compound  symmetry  system  observed  functional  remark  result
Tl3AsS3  R3m, rhombohedral  -0.8% (0001) biaxial strain  unstrained Tl3AsS3 (R3m): volume = 26.41 Å³/atom (diffraction)  SevenNet-0 (machine-learned potential)  doubtful: it relaxed to a cell whose proportions differ from the given one's by over 8%  mean atomic volume 29 A^3/atom
Au3Ni4  C2/m, monoclinic  using the Rh3Ni4 cell parameters  -  DFT (PBEsol)  -  magnetic moment 0.2 μB per atom
C26H10N4Se4  P-1, triclinic  -  -  SevenNet-0+D3(BJ) (machine-learned potential)  -  lowest ω_opt(Γ) (< 0 if imaginary) 39.32 cm⁻¹
Si7C  Pm, monoclinic  using the Ge7C cell parameters  -  DFT (PBEsol)  -  electronic DOS in a window of about ±0.2 eV centered on the Fermi energy 0.080 states/eV per atom
Gd2Au2In  P4/mbm  -  -  DFT (PBEsol)  -  elastic stiffness coefficient c33 106.9 GPa; elastic stiffness coefficient c44 45.57 GPa; maximum site-projected spin moment 7.020 μB; VRH Poisson's ratio 0.328; longitudinal sound velocity v_l (polycrystalline) 3.335 km s⁻¹; transverse elastic wave velocity in the polycrystal 1.688 km s⁻¹
TlVBr6  F-43m, cubic  -  -  DFT (r2SCAN)  -  strong optical absorption onset E_onset at 10 μm⁻¹ 1.004 eV; 589 nm reflectivity 6.533 %; optical constant k at λ = 589 nm 0.386; refractive index at a wavelength of 193 nm 1.284; optical constant k at λ = 193 nm 0.660
pyrite-type GeN2  -  -  -  TASK  -  optical transition energy (median) 9.636 eV
Au2CuIn  P4/mmm, tetragonal  using the Ni2CuIn cell parameters  -  DFT (PBEsol)  doubtful  mean Fermi velocity ⟨v_F⟩ 12.52 10⁵ m/s
ordered InO3Br0.5Cl0.5  R3m, rhombohedral  -  -  BLYP  -  Debye characteristic temperature from elastic data 146.2 K
La4IrRh3Au2  Cm, monoclinic  uniaxially strained by +1.5% along [100]  -  DFT (r2SCAN)  -  theoretical bandgap energy 0.0 eV
CaNaAuGeS4  C2  -4.5% biaxial strain in the (010) plane  -  mBEEF  -  electron effective mass m* 0.55 mₑ
Al3B3N3SbP2  P31m  +1.5% biaxial strain in the (0001) plane, other dimensions held  -  TASK  -  optical transition energy (median) 6.343 eV
ZrNbAg12Sb2  I4/mmm, tetragonal  -  -  PET-OMat-S (machine-learned potential)  -  modulus of rigidity (Hill average) 18.28 GPa; E_VRH 51.09 GPa; elastic stiffness coefficient c11 97.02 GPa; elastic stiffness coefficient c12 68.95 GPa; elastic stiffness coefficient c13 81.55 GPa; elastic stiffness coefficient c33 96.45 GPa
InNbP2O8  C2/m, monoclinic  external pressure of 3 GPa  -  hybrid DFT (HSE06)  -  589 nm reflectivity 9.926 %; refractive index at a wavelength of 589 nm 1.920; optical constant k at λ = 589 nm 0.000; refractive index at a wavelength of 193 nm 2.007; optical constant k at λ = 193 nm 1.037
LiTiRhSn  F-43m, cubic  using the LiZrRhSn cell parameters  -  DFT-LDA  doubtful  harmonic mean of the directional hole effective masses 1.052 mₑ
NbAg5  P4/mmm  -  -  DFT (PBEsol)  -  589 nm reflectivity 67.39 %; refractive index at a wavelength of 589 nm 1.722; optical constant k at λ = 589 nm 3.703; refractive index at a wavelength of 193 nm 0.977; optical constant k at λ = 193 nm 1.629
CdPtSn  F-43m  -  -  MACE-MPA-0 (machine-learned potential)  -  longitudinal sound velocity v_l (polycrystalline) 3.124 km s⁻¹; transverse elastic wave velocity in the polycrystal 1.356 km s⁻¹; Debye characteristic temperature from elastic data 161.7 K
Ga5AlP2As4  Pmm2, orthorhombic  shear strain of +5.4% between the [010] and [001] directions  -  HSE06@PBE  -  theoretical smallest direct gap 1.638 eV
Pd2CrTe4  C2/m, monoclinic  parallel spins  -  DFT (PBEsol)  -  cell parameter a 12.90 Å; lattice parameter b 4.032 Å; cell parameter along the c axis 6.980 Å; ρ_calc 8.265 g/cm^3; average nearest-neighbor distance 2.677 Å
C7H4BrNSe  P21, monoclinic  -  -  r²SCAN+D3(BJ)-ATM  doubtful  harmonic mean of the directional hole effective masses 3.953 mₑ
ZrPtAl  P-62m, hexagonal  uniaxially strained by -3% along [1-100]  -  DFT (r2SCAN)  -  energy difference ΔE with respect to the unstrained lattice 5.723 meV/atom; σ_uniaxial (tensile > 0) -3.226 GPa
CuSiBiS  R3m, rhombohedral  -  -  LAK  -  strong optical absorption onset E_onset at 10 μm⁻¹ 1.653 eV; 589 nm reflectivity 36.30 %; refractive index at a wavelength of 589 nm 3.718; optical constant k at λ = 589 nm 1.043; refractive index at a wavelength of 193 nm 1.821; optical constant k at λ = 193 nm 2.035
Ca2CoWO6  Fm-3m, cubic  -  -  DFT (PBEsol)  doubtful: the cell isn't fully relaxed  heat of formation -2.3 eV/atom
Rb2AgBiF6  Fm-3m, cubic  -  -  PET-MAD-S 1.6 (machine-learned potential)  -  heat of formation -2.5 eV/atom
Li2HgBr4  Aem2, orthorhombic  -  -  hybrid DFT (HSE06)  -  energy relative to the I-42m ordering 17.70 meV/atom
KFeSe2  C2/c, monoclinic  -0.75% (001) biaxial strain  -  DFT (r2SCAN)  -  magnetic moment 0.0 μB per atom
BaAg2PbSSe3  Cm, monoclinic  -  -  MACE-MPA-0 (machine-learned potential)  -  bulk modulus 36 GPa
AgCu  P4/mmm, tetragonal  -  -  BEEF-vdW  -  lowest ω_opt(Γ) (< 0 if imaginary) 137.8 cm⁻¹
Ir7Al3  C2/m, monoclinic  -2% (010) biaxial strain  -  DFT (r2SCAN)  -  cell parameter a 13.17 Å; lattice parameter b 4.170 Å; cell parameter along the c axis 5.157 Å; ρ_calc 17.34 g/cm^3; average nearest-neighbor distance 2.499 Å; shortest Ir–X distance (X in the first shell) 2.472 Å
C2I4O2Pt2  C2/c, monoclinic  -  -  r²SCAN+rVV10  -  mean atomic volume 28 A^3/atom
MgNi2O3  C2/c, monoclinic  -  -  DFT (r2SCAN)  not the ground state  mean atomic volume 9 A^3/atom
Mn2Fe5Pt3  P2/m, monoclinic  -  -  MACE-MPA-0 (machine-learned potential)  without LO-TO splitting  top zone-centre optical mode 243 cm⁻¹